First-principles data

Task: estimate the PW91 result for a 2D slab of GaInSSe.
Answer: computed lowest direct band-gap energy E_dir 2.061 eV

Q: What does HSE06@PBE give for 2H-SSeW (space group P63mc) (+1% (0001) biaxial strain)?
A: The computed lowest direct band-gap energy E_dir is 2.084 eV.
In the lab, SSeW (alloy, P63/mmc) shows an optical gap of 1.77 eV (1 layer, micro-photoluminescence peak).

Task: estimate the r²SCAN0 result for O2PbSr (space group P4/mmm).
Answer: computed lowest direct band-gap energy E_dir 1.610 eV

Q: What does PBE0@PBE give for Ba3ZrSn2O9 (space group P4/mmm) (+2.4% biaxial strain in the (001) plane, other dimensions held)?
A: The computed lowest direct band-gap energy E_dir is 3.331 eV.

Task: estimate the GW (G0W0@LDA) result for Be2MgN2 (space group P-3m1).
Answer: computed lowest direct band-gap energy E_dir 6.964 eV

Task: estimate the DFT-LDA result for AlAs2Ga2P (space group I-4m2) (+3% biaxial strain parallel to (001), zero out-of-plane strain).
Answer: computed lowest direct band-gap energy E_dir 0.361 eV

Q: What does DFT-LDA give for Mo2S2SeTe (space group P3m1)?
A: The computed lowest direct band-gap energy E_dir is 0.599 eV.

Q: What does HSE06 hybrid DFT give for ordered In0.5Al0.5N (space group R3m) (at the lattice parameters of InGaN2)?
A: The computed lowest direct band-gap energy E_dir is 1.794 eV.
Experiment gives In0.5Al0.5N (alloy, wurtzite, P63mc) an optical gap of 2.56 eV (film, sputtered on sapphire, degenerate n-type 10^20-10^21 cm-3, Burstein-Moss shifted).

Q: What does PW91 give for BiK2NbO6 (space group Fm-3m) (at the lattice parameters of K2TaNbO6)?
A: The computed lowest direct band-gap energy E_dir is 1.177 eV.

Task: estimate the HSE06@PBE result for InGa2AlO6 (space group R3).
Answer: computed lowest direct band-gap energy E_dir 4.439 eV

Task: estimate the HSE06+D3(BJ)-ATM result for BaO6SnSrTi (space group F-43m) (-3% (001) biaxial strain).
Answer: computed lowest direct band-gap energy E_dir 5.122 eV

Q: What does r2SCAN meta-GGA give for Cd2MgO6Zn3 (space group P3m1)?
A: The computed lowest direct band-gap energy E_dir is 0.430 eV.